Computed values

When Cl$_2$F$_6$Os [No. 148] is calculated with HSE12, the largest spin moment on one atom is 2.279 μB.
In the lab, SrMnO3 (cubic, Pm-3m) shows an ordered moment of 2.6 μB (for Mn, 77 K). When SrMnO3 [R-3c] is calculated with HISS (remark: not the ground state; doubtful), the largest spin moment on one atom is 2.671 μB.
When C$_6$H$_{14}$Cl$_4$CoAs$_2$ [No. 14] is calculated with r2SCAN+rVV10, the largest spin moment on one atom is 2.531 μB.
We ran vdW-DF-cx+U on copper molybdate-III and found that its largest spin moment on one atom is 0.710 μB.
We ran M05-2X on F$_5$FrKMn [No. 47] (+1.8% shear strain between [001] and [100]) and found that its largest spin moment on one atom is 3.739 μB.
When NiC2N2SeS [Cm] (spins parallel) is calculated with rev-vdW-DF2, the largest spin moment on one atom is 1.251 μB.
We ran optPBE-vdW on Cu$_2$S$_5$Sr$_2$U [No. 12] and found that its largest spin moment on one atom is 1.987 μB.
We ran CAM-B3LYP on As$_2$CsO$_7$V [No. 5] (+4.5% biaxial strain in the (010) plane) and found that its largest spin moment on one atom is 1.865 μB.
When RbErS2 [R-3m] is calculated with B3LYP, the largest spin moment on one atom is 2.954 μB.
When MnPb4S2Te3 [I4mm] is calculated with HSE06, the largest spin moment on one atom is 4.532 μB.
We ran BEEF-vdW on CoCrLa$_2$O$_6$ [No. 148] and found that its largest spin moment on one atom is 2.619 μB.
We ran HSE06 on Mn$_4$SSe$_3$ [No. 215] (on the lattice of Mg4Se3S) and found that its largest spin moment on one atom is 4.552 μB.
We ran HISS on BaMnO$_4$Pb [No. 107] (remark: doubtful: the result may have an error that comes from the set-up or the analysis) and found that its largest spin moment on one atom is 2.729 μB.
We ran r2SCAN on Br$_6$KOs [No. 166] (at 1 GPa) and found that its largest spin moment on one atom is 2.055 μB.
We ran r2SCAN on EuSrTi2O6 [I-42m] and found that its largest spin moment on one atom is 6.384 μB.
We ran PBEsol+SOC on CoCrH6 [R-3] and found that its largest spin moment on one atom is 2.921 μB and its largest orbital moment on one atom, in size is 0.007 μB.
We ran HSE06 on InMg$_2$MoO$_6$ [No. 146] (-1% biaxial strain in the (0001) plane) and found that its largest spin moment on one atom is 0.871 μB, its energy relative to the unstrained cell is 2.566 meV/atom and its mean in-plane stress, positive in tension is -3.488 GPa.
When Ca$_2$I$_6$Mn [No. 148] is calculated with SCAN, the largest spin moment on one atom is 4.395 μB.
We ran HSE12s on Fe$_3$O$_9$Sr$_2$Y [No. 164] and found that its largest spin moment on one atom is 4.091 μB.
Measurements on unstrained NiSeO3 (Pnma) find an ordered moment of 2.11 μB (for Ni, 2.3 K, neutron powder diffraction). When nickel selenite [No. 62] (-1.5% biaxial strain in the (001) plane) is calculated with r2SCAN (remark: not the ground state), the largest spin moment on one atom is 1.699 μB, the energy relative to the unstrained cell is 2.969 meV/atom and the mean in-plane stress, positive in tension is -2.954 GPa.
Experiment gives unstrained NiMoO4 (C2/m) an ordered moment of 1.62 μB (for Ni, 1.5 K, neutron powder diffraction). We ran v2-sregTM on alpha-NiMoO4 [C2/m] (+0.8% biaxial strain in the (100) plane) and found that its largest spin moment on one atom is 1.624 μB.
We ran rVV10 on α-oxygen [No. 12] (+1% uniaxial strain along [010]) and found that its largest spin moment on one atom is 0.645 μB, its energy relative to the unstrained cell is 0.031 meV/atom and its uniaxial stress, positive in tension is 0.056 GPa.
We ran HSE06 on AuBa$_2$CoN$_2$ [No. 47] (on the lattice of Ba2CoCuN2) and found that its largest spin moment on one atom is 1.757 μB.
When Br$_2$Cl$_4$KMoRb [No. 5] (-1.2% uniaxial strain along [001]) is calculated with r2SCAN, the largest spin moment on one atom is 1.501 μB, the energy relative to the unstrained cell is 0.243 meV/atom and the uniaxial stress, positive in tension is -0.218 GPa.
In experiments on unstrained K2ReCl6 (Fm-3m), the ordered moment is 2.7 μB (for Re, neutron diffraction). We ran PBEsol0 on cubic potassium hexachlororhenate (+3% uniaxial strain along [001]) (remark: not the ground state) and found that its largest spin moment on one atom is 2.595 μB.
When F$_6$MnTc [No. 225] (spins alternating (001) planes) is calculated with r2SCAN, the largest spin moment on one atom is 4.581 μB and the energy relative to the ferromagnetic start is -2.34 meV per Mn atom.
In experiments on unstrained TiMnO3 (R3c), the ordered moment is 3.9 μB (for Mn, 2 K, neutron diffraction). We ran PBEsol on TiMnO3 [R3c] (-2.4% biaxial strain in the (0001) plane, other dimensions held) and found that its largest spin moment on one atom is 3.896 μB, its energy relative to the unstrained cell is 17.01 meV/atom and its mean in-plane stress, positive in tension is -10.63 GPa.
When OPrS$_2$Sc [No. 129] is calculated with HSE06, the largest spin moment on one atom is 1.860 μB.
When CuFe$_2$IO$_6$ [No. 146] (on the lattice of CuNi2IO6) is calculated with HSE06, the largest spin moment on one atom is 4.098 μB.
When MgMnO$_8$W$_2$ [No. 3] (spins parallel) is calculated with r2SCAN (remark: doubtful: the cell isn't fully relaxed), the largest spin moment on one atom is 4.060 μB.
When F$_2$MnS$_6$ [No. 12] (spins alternating (001) planes) is calculated with rev-vdW-DF2, the largest spin moment on one atom is 4.433 μB and the energy relative to the ferromagnetic start is -19.47 meV per Mn atom.
When Cu$_2$InU$_2$ [No. 127] is calculated with PBEsol (remark: not the ground state; doubtful), the largest spin moment on one atom is 2.130 μB.